Calculations on MnAsSe [Pmn21] with r2SCAN yield a Curie–Weiss θ of 527 K. Calculations on BaAuIn2Sn [Imm2] with r2SCAN yield a V_zz at the Au nucleus of 4.23 ×10²¹ V/m² and an EFG asymmetry parameter η at the Au site of 0.95. Calculations on CuAuTeSe3 [P21/m] with r²SCAN + spin-orbit coupling (remark: The undoped crystal's own electrons and holes change the coefficient by 10 μV/K or more up to 10¹⁹ per cm³ at 300 K, up to 10²⁰ at 600 K and up to 10²⁰ at 900 K, and the second set's often at heavier doping and lower temperature too. Those values, of which some even have their sign reversed, hang on the gap, and on giving electrons and holes the same relaxation time. r2SCAN usually makes a gap too narrow. HSE06 gives these bands a gap of 0.37 eV) yield an intrinsic Seebeck coefficient at 300 K of 1 μV K⁻¹. With r²SCAN + spin-orbit coupling, we obtain for TiV2Pd9 [P4/mmm] a magnetocrystalline anisotropy K of -0.057 MJ/m³ and a magnetic anisotropy energy (MAE) of -0.031 meV per magnetic atom. Calculations on Ce2(CN2)NCl [Cmmm] (at 600 K) with r2SCAN yield a phonon thermal conductivity of 1.9 W m⁻¹ K⁻¹, a phonon thermal conductivity of the isotopically pure crystal of 1.9 W m⁻¹ K⁻¹, a κ_L at 100 nm grain size of 1.6 W m⁻¹ K⁻¹, a phonon thermal diffusivity of 0.88 mm²/s and a mode-heat-capacity-weighted average anharmonic linewidth as a percentage of frequency of 7.6. In experiments on FeB (Pnma), the magnetic anisotropy constant is 0.4 MJ/m³ (an effective constant for the orthorhombic crystal, at room temperature). With r²SCAN + spin-orbit coupling, we obtain for β-FeB [Pnma] a magnetocrystalline anisotropy K of 0.33 MJ/m³ and a magnetic anisotropy energy (MAE) of 0.034 meV per magnetic atom. With r²SCAN + spin-orbit coupling, we obtain for ZrTiCo11 [Imm2] a magnetocrystalline anisotropy K of 0.60 MJ/m³, a magnetic anisotropy energy (MAE) of 0.053 meV per magnetic atom, an anisotropy field of 1.1 T, a dimensionless magnetic hardness (κ) of 0.66 and a theoretical limit of the magnetic energy product (BH)_max of 342 kJ/m³. With r2SCAN, we obtain for Ti5Te [Cmmm] a number of interstitial electrons per formula unit of 0.32.